DFT results

Crystal; Space group; Method; Volume per atom [Å³/atom]; measured
GaB3N2P2; Amm2; PET-OMAD-S (machine-learned potential); 10.4; -
rock-salt hafnium(IV) carbide; -; DFT-PBEsol; 12.2; -
carborundum; P3m1; DFT (LDA); 10.6; SiC (R3m): volume = 10.35 Å³/atom (diffraction)
cadmium(II) selenide; P63mc; MACE-MPA-0 (machine-learned potential); 30.3; -